Simulation summary

Crystal	Symmetry	expt.	Theory	Remark	V/N [A^3/atom]
GeSnSiN4	Pm	-	SevenNet-l3i5+D3(BJ) (machine-learned potential)	-	13.2
Ag4PtIr3	P-6m2	-	DFT-PBE	-	16.1
NiFeB2	Amm2	-	DFT-PBEsol	-	7.8
1T-Nb2CS2	P-3m1	volume = 15.82 Å³/atom (diffraction)	PBE+D3(BJ)	-	15.4
Cu2BaAs2	I4/mmm	-	PET-MAD-S 1.6 (machine-learned potential)	-	20.7
In2GaNAs2	Imm2	-	PET-OMAD-S (machine-learned potential)	-	21.4
Ga2In3AlTe4S4	Pm	-	PET-OMat-S (machine-learned potential)	-	27.8
orthorhombic CaCl2	Pnnm	volume = 28.09 Å³/atom (diffraction)	DFT-PBEsol	doubtful: the cell's symmetry or starting geometry may have kept it from a lower structure	27.7
ordered GaTe0.5S0.5	P-6m2	-	PBE+D3(BJ)	-	25.7
ordered ZnS0.5Se0.5	Cm	-	MACE-MPA-0 (machine-learned potential)	-	22.0
ordered InP0.75As0.25	Amm2	-	PET-MAD-S 1.6 (machine-learned potential)	-	26.4
HfSnS4	P2/m	-	PET-MAD-S 1.6+D3(BJ) (machine-learned potential)	-	22.7